Simulation summary

Compound; Symmetry; Case; measured; Functional; Cell volume per atom [A^3/atom]
Bi2Te3O10; C2/c; -; -; DFT (PBEsol); 15.9
C14H8N2Se3; Pca21; at 4 GPa; C14H8N2Se3 (Pca21) at ambient pressure: volume = 12.67 Å³/atom (296 K, diffraction); r2SCAN+D3(BJ); 10.1
orthorhombic Zr3GeN; Cmcm, #63; -; -; vdW-DF2; 18.0
monoclinic MgCdGe2As4; C2, #5; C2 order; -; DFT (PBEsol); 24.8
rhombohedral SrCdS2O8; R-3, #148; -; -; DFT (PBEsol); 12.5
hexagonal Ti-Zn-Ga compound TiZnGa; P63/mmc, #194; -; -; DFT-LDA; 14.4
orthorhombic calcium aluminum gallium nitride (Ca2AlGaN2); Pmma, #51; -; -; r2SCAN meta-GGA; 16.0
CdZnO2; Pmmn; -; -; MACE-MPA-0 (machine-learned potential); 11.9
hexagonal Fe-Ga-Sn compound Fe6GaSn; P-6m2, #187; -; -; r2SCAN meta-GGA; 13.2
ScAg5As; P4/mmm; -; -; DFT-LDA; 18.2
C6H16Al2Cl4N2; P-1; at 1 GPa; -; rVV10; 10.4
trigonal strontium silver zinc phosphide (Sr3Ag2Zn2P4); P-3m1, #164; +2.4% biaxial strain in the (10-10) plane; -; DFT (PBEsol); 22.3
triclinic Sc4CSeS2; P-1, #2; +2.4% biaxial strain in the (001) plane; -; r2SCAN meta-GGA; 17.7
rhombohedral BiAlO3; R3c; -1% biaxial strain in the (10-10) plane; -; HSE06 hybrid DFT; 10.9
rhombohedral indium thallium chloride (InTlCl6); R-3, #148; -; -; SOGGA11; 30.7
monoclinic Ti4C2SnPb; P2/m, #10; -; -; r2SCAN meta-GGA; 15.4
monoclinic calcium aluminum chloride (CaAlCl5); C2/c, #15; -; -; DFT (PBEsol); 24.4
cubic bismuth telluride (BiTe); Fm-3m, #225; -; volume = 33.85 Å³/atom (diffraction); PET-MAD-S 1.6 (machine-learned potential); 33.7
orthorhombic Hg2Cd3Se4Te; Imm2, #44; +1% biaxial strain in the (100) plane; -; SOGGA11; 33.7
trigonal La-Co-Ni-Bi compound La9Co2NiBi3; P-3m1, #164; -1.2% uniaxial strain along [1-100]; -; PET-MAD-S 1.6 (machine-learned potential); 30.1
rhombohedral Cs2Rb2KCuSb2; R-3m, #166; -; -; DFT (PBEsol); 39.6
Mo3Pd5; Pmm2; -; -; DFT (PBEsol); 14.8
rhombohedral indium gallium antimonide (In6GaSb7); R3, #146; -; -; r2SCAN meta-GGA; 34.2
rhombohedral cadmium magnesium oxide (Cd4MgO5); R3m, #160; at 8 GPa; -; r2SCAN meta-GGA; 14.5
hexagonal Ag-Cu compound AgCu7; P-6m2, #187; -; -; DFT (PBEsol); 13.3
Sn6S2PoTe3; C2/m; -; -; r2SCAN meta-GGA; 30.3
monoclinic C10Cl8; P21/c, #14; -; volume = 17.53 Å³/atom (100 K, diffraction); rVV10; 17.8
tetragonal strontium silver sulfide (SrAg2S2); I4/mmm, #139; -; -; DFT (PBEsol); 20.5
La5Bi3; P63/mcm; -; -; SevenNet-0 (machine-learned potential); 34.6
rhombohedral strontium calcium oxide (SrCaO2); R-3m, #166; -2% biaxial strain in the (0001) plane; -; HSE06 hybrid DFT; 15.1
triclinic C12H14N4O6Zn; P-1, #2; at 1 GPa; C12H14N4O6Zn (P-1) at ambient pressure: volume = 9.92 Å³/atom (293 K, diffraction); HSE06+D3(BJ); 9.0
TaSn2PtS8; P2/m; -; -; r2SCAN+rVV10; 21.5